formula  symmetry  system  method  remark  result  experiment
Br2Cl3F3  Cm  +0.75% biaxial strain in the (001) plane  HSE06@PBE  -  theoretical lowest direct bandgap 3.165 eV  -
GaS (gallium sulfide)  F-43m  -  PBE+D3(BJ)  -  DOS within ~0.2 eV of E_F 0.778 states/eV per atom; mean magnitude of the group velocity on the Fermi surface 3.778 10⁵ m/s; ΔE relative to P-6m2 451.1 meV/atom  -
AlB₃N₄  Imm2  under 6 GPa pressure  PBE+D3(BJ)  -  largest N–ligand distance in the first coordination shell 1.559 Å; relative change in volume ΔV/V_0 -11.71 %  -
Al₃GaP₄ (aluminum gallium phosphide)  Cm  uniaxially strained by +3.6% along [010], zero transverse strain  PBE  -  theoretical lowest direct bandgap 1.480 eV  -
ilmenite AgSbO₃  -  -  MACE-MPA-0 (machine-learned potential)  -  mean atomic volume 14 Å^3/atom  AgSbO3 (Fd-3m): volume = 13.44 Å³/atom (298 K, diffraction)
SnGe₂ (tin germanide)  C2/m  +1% (001) biaxial strain  GFN1-xTB (tight binding)  -  mean atomic volume 27 Å^3/atom  -
AgLiZnS₂ (silver lithium zinc sulfide)  I-4m2  -  PBEsol  without LO-TO splitting  highest Γ-point phonon frequency 462 cm⁻¹  -
Y₂Se₂Te  I-4m2  -  PET-MAD-S 1.6+D3(BJ) (machine-learned potential)  -  enthalpy of formation -1.8 eV per atom  -
CsNiAs₂Te₇  C2  -  vdW-DF-C09  -  DOS within ~0.4 eV of E_F 0.507 states/eV per atom  -
SrPbPBr  -  2D sheet, lattice parameters set to SrPbPI values  PBEsol  -  lowest ω_opt(Γ) (< 0 if imaginary) 57.60 cm⁻¹  -
AuN₂ (gold nitride)  Fmmm  -  LAK  -  DOS within ~0.2 eV of E_F 0.602 states/eV per atom; mean magnitude of the group velocity on the Fermi surface 4.014 10⁵ m/s  -
rhombohedral BaTiO3  R3m  -1.6% biaxial strain in the (10-10) plane  CHGNet 0.3.0+D3(BJ) (machine-learned potential)  -  lowest ω_opt(Γ) (< 0 if imaginary) 98.33 cm⁻¹  -